Calculated properties

We ran DFT-r2SCAN on Nb2Te2S (space group C2/m, #12) and found that its ρ is 6.902 g/cm³, its nearest-neighbor distance averaged over all atoms is 2.621 Å, its unit-cell edge length a is 14.97 Å, its lattice parameter b is 3.463 Å, its c is 10.28 Å and its β (conventional cell) is 121.4 degrees. When SnIn (space group P4/mmm, #123) (1 + 1 superlattice) is calculated with DFT (LDA), the density of states N(E) averaged over approximately EF ± 0.4 eV is 0.502 states/eV per atom. We ran DFT (LDA) on SnSb (space group Pmma) (1 + 1 superlattice) and found that its V/N is 27.1 Å³/atom. Experiment gives SnSb (Fm-3m) a volume of 28.79 Å³/atom (diffraction). When La2Ir3NiAs4 (space group P-4m2) is calculated with DFT-r2SCAN, the density of states N(E) averaged over approximately EF ± 0.4 eV is 0.587 states/eV per atom. We ran LDA+U on GaIr3Y2 (space group R-3m, #166) and found that its V/N is 17.1 Å³/atom. We ran DFT-HSE06 on ordered SrSbO2Br0.5Cl0.5 (space group P-1, #2) (2 + 2 superlattice) and found that its calculated bandgap energy is 4.42 eV. When ordered Co2FeAl0.5Ga0.5 (space group P4/mmm, #123) (1 + 1 superlattice) is calculated with DFT (LDA), the density of states N(E) averaged over approximately EF ± 0.4 eV is 0.653 states/eV per atom, the spin polarization near the Fermi level is -32.99 %, the Voigt–Reuss–Hill shear modulus is 106.5 GPa, the Young's modulus (Voigt–Reuss–Hill average) is 276.9 GPa, the maximum site-projected spin moment is 2.676 Bohr magnetons and the magnetocrystalline anisotropy per atom (positive favours an easy axis over an easy plane) is 0.002 meV atom⁻¹. We ran DFT-HSE06 on BaMgCoGa2 (space group P4/mmm) and found that its density of states N(E) averaged over approximately EF ± 0.4 eV is 0.441 states/eV per atom. When ordered Pd2Al1.5Ga1.5 (space group P2/m, #10) (1 + 1 superlattice) is calculated with DFT-PBEsol, the V/N is 15.8 Å³/atom. When CdScCsS3 (space group Cmcm, #63) is calculated with SOGGA, the directionally averaged hole effective mass (harmonic mean) is 0.571 m0 and the median of the optical transition energies is 5.198 eV. We ran HISS on La2VWN4 (space group Pmmm) (3 + 3 superlattice) and found that its density of states N(E) averaged over approximately EF ± 0.4 eV is 0.222 states/eV per atom. When PtCu3 (space group I4/mmm) is calculated with BLYP (remark: doubtful: it includes the strain energy of another functional's geometry), the formation enthalpy is -0.11 eV per atom. When PtCu3 (Pm-3m) is measured, the formation enthalpy is -43.2 kJ/mol, or -0.112 eV per atom. We ran WC on alpha-IrV (space group Cmmm, #65) and found that its calculated bandgap energy is 0.00 eV. When VNbAl2O8 (space group F-43m, #216) (1 + 1 superlattice) is calculated with MS2, the directionally averaged hole effective mass (harmonic mean) is 1.571 m0. When NiTi2 (space group I4/mmm, #139) is calculated with DFT-r2SCAN, the unit-cell edge length a is 2.992 Å, the c is 9.680 Å, the ρ is 5.919 g/cm³, the nearest-neighbor distance averaged over all atoms is 2.605 Å and the mean nearest-neighbour (NN) distance of nickel for a coordination number of 8 is 2.605 Å. When In2PdCuAu6 (space group P3m1, #156) (1 + 1 superlattice) is calculated with DFT-HSE06, the density of states N(E) averaged over approximately EF ± 0.4 eV is 0.281 states/eV per atom. When NiCo4Ir (space group C2, #5) is calculated with DFT (LDA), the density of states N(E) averaged over approximately EF ± 0.4 eV is 1.517 states/eV per atom, the spin polarization near the Fermi level is -15.61 % and the maximum site-projected spin moment is 1.513 Bohr magnetons. When Sr2AgMg (space group P21/m) is calculated with DFT-HSE06, the formation enthalpy is -0.14 eV per atom. When Ir3Nb (space group P63/mmc, #194) is calculated with DFT-r2SCAN, the unit-cell edge length a is 5.550 Å, the c is 4.461 Å, the ρ is 18.69 g/cm³, the nearest-neighbor distance averaged over all atoms is 2.739 Å and the mean nearest-neighbour (NN) distance of niobium for a coordination number of 12 is 2.768 Å. In the lab, Ir3Nb (L12, Pm-3m) shows a density of 18.8 g/cm³. We ran DFT-HSE06 on InScAg2S4 (space group I-4, #82) (1 + 1 superlattice) and found that its calculated bandgap energy is 2.67 eV. When In2Au (space group P63/mmc, #194) is calculated with DFT-PBEsol, the formation enthalpy is -0.11 eV per atom. Experiment gives In2Au (Fm-3m) a formation enthalpy of -18 kcal/mol (298.15 K). When Rh3RuZr4 (space group Amm2, #38) is calculated with DFT-HSE06, the calculated bandgap energy is 0.00 eV. We ran AM05 on Pt2Mo (space group I4/mmm, #139) and found that its density of states N(E) averaged over approximately EF ± 0.4 eV is 0.719 states/eV per atom. When HfTiZr2Ta4Ge4 (space group P4mm) (2 + 2 superlattice) is calculated with PET-MAD-S 1.6 (machine-learned potential), the V/N is 18.2 Å³/atom.